Within r2SCAN meta-GGA, lanarkite-type Pb2MoO5 (+2% uniaxial strain parallel to [010]) (remark: doubtful) is found to have an average electron effective mass of 1.12 m0.
Within DFT (PBEsol), GeSn3O8 (Immm, No. 71) is found to have an average electron effective mass of 0.19 m0.
Within WC, InAl3O6 (Cm, No. 8) is found to have an average electron effective mass of 0.34 m0.
Within DFT (PBEsol), SrTiO3 (R3m, No. 160) is found to have an average electron effective mass of 0.61 m0. As measured, SrTiO3 (Pm-3m) has an electron mass of 1.8 mₑ (roughly, a density-of-states mass, at light doping, below 9 K, from the electronic specific heat, on Nb-doped single crystals).
Within DFT (PBEsol), Ca2SrTi3O9 (Amm2) is found to have an average electron effective mass of 0.65 m0.
Ba3ZrTi2O9 (Pmm2, No. 25) (under an applied pressure of 3 GPa) was studied in r2SCAN meta-GGA, where its average electron effective mass equals 0.82 m0.
Within rev-vdW-DF2, Ga4SiO8 (C2/m, No. 12) (under an applied pressure of 1.5 GPa) is found to have an average electron effective mass of 0.29 m0.
SnGe2SiO8 (Immm, No. 71) (ε = +4.5% along [001], all other strain components zero) was studied in DFT (PBEsol), where its average electron effective mass equals 0.23 m0.
YGaAlN3 (I4mm) was studied in DFT (PBEsol), where its average electron effective mass equals 0.14 m0.
Within DFT (PBE), Sr2HfSnO6 (P4/mmm, No. 123) is found to have an average electron effective mass of 0.32 m0.
Within DFT (PBEsol), HfZr2TiO8 (I-4, No. 82) (+2% uniaxial strain parallel to [001]) is found to have an average electron effective mass of 2.86 m0.
cubic Rb2SnBr6 ((110) plane strained biaxially by +1%, remaining dimensions unchanged) was studied in DFT (PBE), where its average electron effective mass equals 0.41 m0.
MgCdZnSe3 (P3m1, No. 156) (fixed MgCdZnS3 cell) was studied in MS2, where its average electron effective mass equals 0.16 m0.
InSbI6 (R3, No. 146) was studied in PBE+D3(BJ), where its average electron effective mass equals 0.89 m0.
A two-dimensional (2D) nanosheet of LaTe2I2 was studied in r2SCAN meta-GGA (remark: doubtful), where its average electron effective mass equals 2.27 m0.
Within DFT (PBE), BiScO3 (R3c, No. 161) (biaxially strained by -1.5% in the (0001) plane) is found to have an average electron effective mass of 0.72 m0.